Calculated properties

* Lu2CoIn3 [P6_3/mmc]: DFT (PBEsol) net magnetization 0.02 Bohr magnetons per atom
* MnCoAgSn [F-43m], -1.6% uniaxial strain along [111]: DFT (PBEsol) net magnetization 1.05 Bohr magnetons per atom
* RuCo2Cu [Cm], -3% biaxial strain in the (100) plane: DFT-LDA net magnetization 0.65 Bohr magnetons per atom
* iron monosilicide (FeSi) [P2_13], on the lattice of RuSi: DFT (PBEsol) net magnetization 0.51 Bohr magnetons per atom [measured: unstrained FeSi (phase not stated): saturation moment per atom = 0.1 μB (5 K, disordered alloy, per Fe atom, magnetisation measurements)]
* Ti3Cr2N5 [C2/m]: DFT (PBEsol) net magnetization 0.39 Bohr magnetons per atom
* PbTi2NbO6 [R32]: vdW-DF-C09 net magnetization 0.00 Bohr magnetons per atom
* chromium niobate (CrNbO4) [Cmmm], on the lattice of TiNbO4: LAK net magnetization 0.50 Bohr magnetons per atom
* PdNi3 [Fm-3m]: DFT (PBE) net magnetization 0.50 Bohr magnetons per atom [measured: Ni0.75Pd0.25 (alloy, Fm-3m): saturation moment per atom = 0.59 μB]
* Ti11Cr2In3 [Pmm2]: DFT (PBE) net magnetization 0.09 Bohr magnetons per atom
* CoNi3 [I4/mmm], +1% uniaxial strain along [001]: DFT-LDA net magnetization 0.84 Bohr magnetons per atom [measured: unstrained CoNi3 (Fm-3m): saturation moment per atom = 0.9 μB (extrapolated to 0 K and infinite field, magnetic induction)]
* PtNi3 [C2/m]: DFT (PBE) net magnetization 0.56 Bohr magnetons per atom [measured: Ni0.75Pt0.25 (alloy): saturation moment per atom = 0.44 μB]
* Fe7Pt8Mn [Cmmm]: AM05 net magnetization 1.64 Bohr magnetons per atom
* VSnO4 [Cmmm]: DFT (PBEsol) net magnetization 0.17 Bohr magnetons per atom
* antiperovskite Mn3AlC, on the lattice of Mn3ZnC: DFT (PBE) net magnetization 0.85 Bohr magnetons per atom [measured: unstrained Mn3AlC (cubic perovskite, Pm-3m): saturation moment per atom = 0.75 μB]
* Re3Co5 [Pmm2], on the lattice of Re3Ru5: DFT-LDA net magnetization 0.66 Bohr magnetons per atom
* VAlO3 [R32], +3% uniaxial strain along [11-20], other dimensions held: revPBE net magnetization 0.40 Bohr magnetons per atom
* Hf9WCr3As [P6_3/mmc]: DFT (PBE) net magnetization 0.00 Bohr magnetons per atom
* L10 NiFe [P4/mmm]: DFT (r2SCAN) net magnetization 1.76 Bohr magnetons per atom [measured: Fe0.5Ni0.5 (alloy, Fm-3m): saturation moment per atom = 1.56 μB (single crystal, 300 K, disordered, volume magnetization)]
* barium iron niobate (Ba2FeNbO6) [P4/mmm], P4/mmm order with 67% unlike pairs: PBE+U net magnetization 0.50 Bohr magnetons per atom
* Pr2NiTiO6 [Fm-3m]: PBEsol+U net magnetization 0.60 Bohr magnetons per atom
* Mn2FeNi [P4/mmm]: LAK net magnetization 2.65 Bohr magnetons per atom
* FePtNi6 [P4/mmm]: DFT (PBE) net magnetization 0.87 Bohr magnetons per atom
* Fe2S3O12 [R-3], -1% biaxial strain in the (0001) plane: DFT (PBEsol) net magnetization 0.59 Bohr magnetons per atom
* CoCu [Cmmm]: rev-vdW-DF2 net magnetization 0.80 Bohr magnetons per atom
* MnWSb2 [P-3m1]: LAK net magnetization 0.91 Bohr magnetons per atom
* fcc nickel: WC+SOC net magnetization 0.57 Bohr magnetons per atom [measured: saturation moment per atom = 0.606 μB (at absolute zero)]
* MgFe2B2 [I4/mmm], on the lattice of LuFe2B2: DFT (PBE) net magnetization 0.53 Bohr magnetons per atom
* Mn6SnBi [P-6m2], -1% biaxial strain in the (11-20) plane: DFT-LDA net magnetization 1.44 Bohr magnetons per atom
* Fe2Ni3Cd3Ga2 [Cmcm]: DFT (PBE) net magnetization 0.00 Bohr magnetons per atom
* NiCu [R-3m], on the lattice of IrCu: DFT (PBEsol) net magnetization 0.15 Bohr magnetons per atom
* brannerite-type manganese metavanadate: DFT (PBEsol) net magnetization 0.56 Bohr magnetons per atom
* Y2CrFeO6 [P21/c]: DFT (r2SCAN) net magnetization 0.20 Bohr magnetons per atom